DFT results

PET-OMat-S (machine-learned potential) run on lithium scandium cobalt hydride (LiScCoH5) (P4/nmm), +3% (001) biaxial strain (remark: without LO-TO splitting) finished: highest zone-center phonon = 1736 cm-1
PW91 run on CaF2-type CoSi2 (remark: without LO-TO splitting) finished: highest zone-center phonon = 327 cm-1
SevenNet-l3i5 (machine-learned potential) run on Zr2N2O (I4/mmm) (remark: without LO-TO splitting) finished: highest zone-center phonon = 727 cm-1
Tersoff (force field) run on Ge3Si (P63mc), shear strain of +3% between the [0001] and [1-100] directions (remark: without LO-TO splitting) finished: highest zone-center phonon = 434 cm-1
GFN1-xTB (tight binding) run on Si2GeN4 (P21/m) (remark: without LO-TO splitting) finished: highest zone-center phonon = 858 cm-1
PBEsol+D3 run on indium arsenide (InAs) (remark: without LO-TO splitting) finished: highest zone-center phonon = 221 cm-1 [expt.: highest zone-centre phonon 217.3 cm⁻¹ (zinc blende, 300 K, Raman)]
PET-OMAD-S+D3(BJ) (machine-learned potential) run on In4AlAs2Sb3 (R3m) (remark: without LO-TO splitting) finished: highest zone-center phonon = 319 cm-1
PBEsol run on magnesium zinc telluride (MgZnTe2) (P3m1), -0.8% (0001) biaxial strain (remark: without LO-TO splitting) finished: highest zone-center phonon = 267 cm-1
PBEsol run on hafnium tantalum carbide (Hf2Ta3C5) (R-3m) (remark: without LO-TO splitting) finished: highest zone-center phonon = 684 cm-1
PBEsol run on KNaGeF6 (F-43m), -1% (001) biaxial strain (remark: without LO-TO splitting) finished: highest zone-center phonon = 602 cm-1
MEAM (force field) run on FeMn intermetallic (Pm-3m), at 10 gigapascals (remark: without LO-TO splitting) finished: highest zone-center phonon = 242 cm-1
PET-MAD-S 1.6 (machine-learned potential) run on Pb2SSe (P2/m) (remark: without LO-TO splitting) finished: highest zone-center phonon = 201 cm-1